Task: estimate the PBE+D3(BJ) result for SnIn2CdO4 (space group P-3m1, trigonal) (remark: doubtful).
Answer: density of states at the Fermi level 0.251 states/eV per atom

Q: What does rev-vdW-DF2 give for MoP (space group P6_3/mmc, hexagonal) (+3% isotropic strain within the (0001) plane)?
A: The density of states at the Fermi level is 0.438 states/eV per atom, the mean Fermi velocity is 5.684 10⁵ m/s, the energy relative to the unstrained cell is 27.07 meV/atom and the mean in-plane stress, positive in tension is 9.468 GPa.

Task: estimate the PBEsol result for V4RuCo (space group P4/mmm, tetragonal).
Answer: density of states at the Fermi level 1.569 states/eV per atom

Task: estimate the PBEsol result for ZrTiH4 (space group C2/m) (-2% biaxial strain in the (001) plane).
Answer: density of states at the Fermi level 0.293 states/eV per atom, energy relative to the unstrained cell 3.200 meV/atom and mean in-plane stress, positive in tension -2.922 GPa

Q: What does vdW-DF-cx give for NbTiBa2O6 (space group P4/mmm, tetragonal) (-2% uniaxial strain parallel to [100])?
A: The density of states at the Fermi level is 0.195 states/eV per atom, the energy relative to the unstrained cell is 5.035 meV/atom and the uniaxial stress, positive in tension is -6.434 GPa.

Task: estimate the BLYP result for Sn2CoAu5 (space group Pmm2, orthorhombic) (at a pressure of 2.5 GPa).
Answer: density of states at the Fermi level 0.690 states/eV per atom, spin polarisation near the Fermi level -54.57 % and largest spin moment on one atom 1.489 μB

Q: What does LDA give for Cu2CoTi (space group P4mm, tetragonal) (+1% isotropic strain within the (001) plane)?
A: The density of states at the Fermi level is 0.465 states/eV per atom and the mean Fermi velocity is 3.460 10⁵ m/s.

Task: estimate the PBE result for Nb2S5 (space group P2/m).
Answer: density of states at the Fermi level 0.729 states/eV per atom and energy relative to the C2/m structure 57.88 meV/atom

Task: estimate the r2SCAN result for Ga9Pb (space group C2, monoclinic) (constrained to the PbSi9 lattice).
Answer: density of states at the Fermi level 0.354 states/eV per atom

Q: What does PBE give for Ga2Ca (space group P6/mmm, hexagonal) (P-3m1 symmetry prior to optimization)?
A: The density of states at the Fermi level is 0.460 states/eV per atom and the mean Fermi velocity is 6.971 10⁵ m/s.

Q: What does PBE give for NbTa2P3 (space group P-62m, hexagonal) (at a pressure of 4 GPa)?
A: The density of states at the Fermi level is 0.369 states/eV per atom.

Task: estimate the LDA result for a 2D sheet of TiPO3 (remark: doubtful).
Answer: density of states at the Fermi level 0.513 states/eV per atom, spin polarisation near the Fermi level -11.74 % and largest spin moment on one atom 0.752 μB

Task: estimate the PBEsol result for Fe2CoMn (space group P4/mmm) (remark: doubtful).
Answer: density of states at the Fermi level 0.976 states/eV per atom and spin polarisation near the Fermi level 25.58 %

Q: What does r2SCAN give for Fe2GaAl (space group P4/mmm)?
A: The density of states at the Fermi level is 1.024 states/eV per atom, the mean Fermi velocity is 3.099 10⁵ m/s, the spin polarisation near the Fermi level is -67.73 % and the largest spin moment on one atom is 2.151 μB.

Task: estimate the WC result for AlWTa (space group P-6m2, hexagonal).
Answer: density of states at the Fermi level 0.620 states/eV per atom and mean Fermi velocity 4.922 10⁵ m/s

Task: estimate the PBE result for Re2VAl (space group F-43m, cubic).
Answer: density of states at the Fermi level 0.926 states/eV per atom and mean Fermi velocity 3.767 10⁵ m/s

Task: estimate the r²SCAN+rVV10 result for Si2CGe (space group R3m, rhombohedral) (+3% uniaxial strain parallel to [0001]).
Answer: density of states at the Fermi level 0.190 states/eV per atom, energy relative to the unstrained cell 8.700 meV/atom and uniaxial stress, positive in tension 5.736 GPa

Task: estimate the r²SCAN+rVV10 result for Si4Ge3C (space group P-43m, cubic).
Answer: density of states at the Fermi level 0.028 states/eV per atom

Q: What does PBE give for Li3Mg (space group P6_3/mmc, hexagonal) (remark: doubtful)?
A: The density of states at the Fermi level is 0.395 states/eV per atom.

Q: What does LDA give for a sheet of MnFeBr4 (+1% uniaxial strain in its plane, at right angles to a shortest lattice vector)?
A: The density of states at the Fermi level is 1.081 states/eV per atom, the spin polarisation near the Fermi level is -99.98 % and the largest spin moment on one atom is 4.323 μB.

Task: estimate the PBE result for NiCo3Fe2 (space group Cm, monoclinic) (+1.5% isotropic strain within the (100) plane).
Answer: density of states at the Fermi level 0.926 states/eV per atom, spin polarisation near the Fermi level -66.91 %, largest spin moment on one atom 2.656 μB and mean in-plane stress, positive in tension 4.455 GPa

Task: estimate the PBEsol result for MoPb2 (space group I4/mmm).
Answer: density of states at the Fermi level 0.636 states/eV per atom and mean Fermi velocity 4.080 10⁵ m/s

Q: What does PBEsol give for CSi3 (space group P-4m2, tetragonal) (shear strain of +2.25% between the [100] and [001] directions)?
A: The density of states at the Fermi level is 0.125 states/eV per atom.

Task: estimate the PBEsol result for TiCoLa2O6 (space group Fm-3m, cubic).
Answer: density of states at the Fermi level 0.213 states/eV per atom, spin polarisation near the Fermi level 99.99 % and largest spin moment on one atom 0.859 μB
Experiment gives TiCoLa2O6 (P21/c) an ordered moment of 2.88 μB (for Co, 1.5 K, neutron powder diffraction).

Task: estimate the PBE result for TaBiPb2O6 (space group P4/mmm, tetragonal).
Answer: density of states at the Fermi level 0.161 states/eV per atom

Task: estimate the PBE result for B1 TiC (+3% isotropic strain within the (111) plane).
Answer: density of states at the Fermi level 0.162 states/eV per atom, energy relative to the unstrained cell 28.05 meV/atom and mean in-plane stress, positive in tension 14.26 GPa

Task: estimate the PBE result for Ni4GeSi3 (space group Pm) (at 4 GPa) (remark: doubtful).
Answer: density of states at the Fermi level 0.246 states/eV per atom

Task: estimate the PBEsol result for Cu (space group Fm-3m).
Answer: density of states at the Fermi level 0.312 states/eV per atom and mean Fermi velocity 10.70 10⁵ m/s

Q: What does r2SCAN give for CaCu5-type Cu5Sr (remark: doubtful)?
A: The density of states at the Fermi level is 0.465 states/eV per atom.

Q: What does PBE give for CoSb6Te2 (space group P-62m) (at 1 GPa)?
A: The density of states at the Fermi level is 0.636 states/eV per atom.

Q: What does PBEsol give for Ta (space group Im-3m)?
A: The density of states at the Fermi level is 1.272 states/eV per atom and the mean Fermi velocity is 6.361 10⁵ m/s.

Q: What does LDA (VWN) give for TiTaVC3 (space group P3m1, trigonal)?
A: The density of states at the Fermi level is 0.335 states/eV per atom.